Computed values

NaSc2NbO6 (No. 99) by SevenNet-l3i5 (machine-learned potential) -> V/N 13.7 Å³/atom
L10 NiFe, +1% equibiaxial strain in (110) by PBEsol -> V/N 10.8 Å³/atom; vs lab value: unstrained NiFe (P4/mmm): volume = 11.49 Å³/atom (diffraction)
CoAuSe4 (No. 14), -2% equibiaxial strain in (001) by PBE -> V/N 19.3 Å³/atom
In4N3P (No. 156) by GFN1-xTB (tight binding) -> V/N 19.6 Å³/atom
hcp Cd (P63/mmc), +2.25% uniaxial strain along [11-20] by PBE -> V/N 22.8 Å³/atom; vs lab value: unstrained Cd (P63/mmc): volume = 21.59 Å³/atom (diffraction)
orthorhombic copper germanium selenide, +0.5% equibiaxial strain in (001) by PET-OMat-S (machine-learned potential) -> V/N 22.4 Å³/atom; vs lab value: unstrained Cu2GeSe3 (Cc): volume = 21.48 Å³/atom (293 K, diffraction)
double perovskite Ba2AgO6I, at a pressure of 9 GPa by MACE-MPA-0 (machine-learned potential) -> V/N 14.5 Å³/atom
HgAlInO2Se2 (C2) by SevenNet-l3i5 (machine-learned potential) -> V/N 23.3 Å³/atom
CuPt-ordered GaP0.5As0.5, uniaxial strain ∥ [0001]: +1.6% by PET-OMat-S (machine-learned potential) -> V/N 22.5 Å³/atom
KLaZr2Se6 (No. 123), at a pressure of 6 GPa by PET-OMat-S (machine-learned potential) -> V/N 26.4 Å³/atom
IrNi3Si4 (No. 6) by MACE-MPA-0 (machine-learned potential) -> V/N 12.8 Å³/atom
In2GaAlAs4 (Pmm2) by PBE -> V/N 26.5 Å³/atom
MnCoPtNi (No. 47) by vdW-DF2 -> V/N 14.0 Å³/atom
Ti4W3IrSi8 (No. 6) by PET-OMAD-S (machine-learned potential) -> V/N 14.0 Å³/atom
Na2MnFeF6 (P4/mbm) by PBE+U -> V/N 13.6 Å³/atom
RuCu (No. 65) by PET-OMat-S (machine-learned potential) -> V/N 13.3 Å³/atom